According to PET-MAD-S 1.6 (machine-learned potential), B₂NP (space group R3m, No. 160) (remark: without LO-TO splitting) has a top optical phonon of 1010 cm-1.
According to DFT (PBE), Na2AgInP2 (space group P-4m2) (remark: without LO-TO splitting) has a top optical phonon of 270 cm-1.
At the DFT (PBEsol) level, AlGaNP (space group P3m1, No. 156) (remark: without LO-TO splitting) shows a top optical phonon of 659 cm-1.
According to MACE-MPA-0 (machine-learned potential), B₄Fe₃Ni (space group Imm2, No. 44) (remark: without LO-TO splitting) has a top optical phonon of 708 cm-1.
Measurements on SZn (F-43m) find a highest zone-centre phonon of 277.5 cm⁻¹ (16 K, Raman scattering). At the DFT (PBEsol) level, 4H-SZn (remark: without LO-TO splitting) shows a top optical phonon of 337 cm-1.
According to MACE-MPA-0 (machine-learned potential), LuTiO2S (space group P4/mmm) (remark: without LO-TO splitting) has a top optical phonon of 523 cm-1.
At the PET-MAD-S 1.6+D3(BJ) (machine-learned potential) level, AsIn₃PSb (space group Imm2, No. 44) (remark: without LO-TO splitting) shows a top optical phonon of 293 cm-1.
According to DFT (PBEsol), Mg₃O₄Zn (space group P4/mmm, No. 123) (remark: without LO-TO splitting) has a top optical phonon of 602 cm-1.
At the r2SCAN meta-GGA level, C₂SiZr (space group P3m1, No. 156) (-0.8% biaxial strain in the (0001) plane) (remark: without LO-TO splitting) shows a top optical phonon of 845 cm-1.
According to SevenNet-0 (machine-learned potential), Si5Ge3 (space group P-43m) (-2.25% uniaxial strain along [110]) (remark: without LO-TO splitting) has a top optical phonon of 374 cm-1.
According to DFT (PBEsol), CdGeO₃ (space group R3̄c, No. 167) (remark: without LO-TO splitting) has a top optical phonon of 721 cm-1.
According to DFT (PBE), C₂HfNb (space group P4/mmm, No. 123) (+3% biaxial strain in the (001) plane) (remark: without LO-TO splitting) has a top optical phonon of 632 cm-1.
At the DFT (PBEsol) level, a 2D form of BCGaO (on the lattice of AlBCO) (remark: without LO-TO splitting) shows a top optical phonon of 1054 cm-1.
At the DFT (PBE) level, L10 NiZn (-1% uniaxial strain along [110]) (remark: without LO-TO splitting) shows a top optical phonon of 250 cm-1.
According to DFT (PBE), BaBi₆Sr (space group P4/mmm, No. 123) (remark: without LO-TO splitting) has a top optical phonon of 110 cm-1.
According to PBE+D3(BJ), Al₂SSe (space group P6̄m2, No. 187) (-1.5% biaxial strain in the (0001) plane) (remark: without LO-TO splitting) has a top optical phonon of 493 cm-1.
At the DFT (PBE) level, CaF2-type NiSi₂ (-2.4% uniaxial strain along [001]) (remark: without LO-TO splitting) shows a top optical phonon of 340 cm-1.
According to GFN1-xTB (tight binding), Si2GeSn (space group P3m1) (+2% biaxial strain in the (0001) plane) (remark: without LO-TO splitting) has a top optical phonon of 367 cm-1.
According to DFT (PBEsol), rock-salt CTh (remark: without LO-TO splitting) has a top optical phonon of 222 cm-1.
At the PET-OMat-S (machine-learned potential) level, As₄CdZn (space group F222, No. 22) (remark: without LO-TO splitting) shows a top optical phonon of 245 cm-1.
According to DFT (PBE), CrNNb (space group P4/nmm, No. 129) (-1.5% biaxial strain in the (001) plane) (remark: without LO-TO splitting) has a top optical phonon of 595 cm-1.
Experiment gives Si0.5Ge0.5 (diamond-type random alloy, Fd-3m) a highest zone-centre phonon of 490 cm⁻¹ (film, 300 K, Raman scattering). According to DFT (PBEsol), GeSi (space group Imm2, No. 44) (remark: without LO-TO splitting) has a top optical phonon of 480 cm-1.
When GaN (F-43m) is measured, the highest zone-centre phonon is 552 cm⁻¹. According to MACE-MPA-0 (machine-learned potential), rock-salt GaN (remark: without LO-TO splitting) has a top optical phonon of 137 cm-1.
According to DFT (PBEsol), NbO₆Pb₂Sc (space group Amm2, No. 38) (remark: without LO-TO splitting) has a top optical phonon of 733 cm-1.
According to PET-OMAD-S (machine-learned potential), BiCl₆K₂Tl (space group Fm3̄m, No. 225) (remark: without LO-TO splitting) has a top optical phonon of 263 cm-1.
According to r2SCAN meta-GGA, BaCaTi2O6 (space group I-42m) (remark: without LO-TO splitting) has a top optical phonon of 794 cm-1.
According to PET-OMat-S (machine-learned potential), C₆Si₅Sn (space group R3, No. 146) (remark: without LO-TO splitting) has a top optical phonon of 837 cm-1.
At the MACE-MPA-0 (machine-learned potential) level, As₂GaIn (space group P3m1, No. 156) (+1.6% biaxial strain in the (0001) plane) (remark: without LO-TO splitting) shows a top optical phonon of 231 cm-1.
At the r2SCAN meta-GGA level, a 2D form of BSb (remark: without LO-TO splitting) shows a top optical phonon of 724 cm-1.
According to DFT (PBEsol), LuNi2Si2 (space group I4/mmm) (-3% biaxial strain in the (001) plane, other dimensions held) (remark: without LO-TO splitting) has a top optical phonon of 485 cm-1.
At the DFT (PBE) level, cubic NZr (remark: without LO-TO splitting) shows a top optical phonon of 478 cm-1.
According to GFN1-xTB (tight binding), GePbSi₁₄ (space group P4̄2m, No. 111) (remark: without LO-TO splitting) has a top optical phonon of 440 cm-1.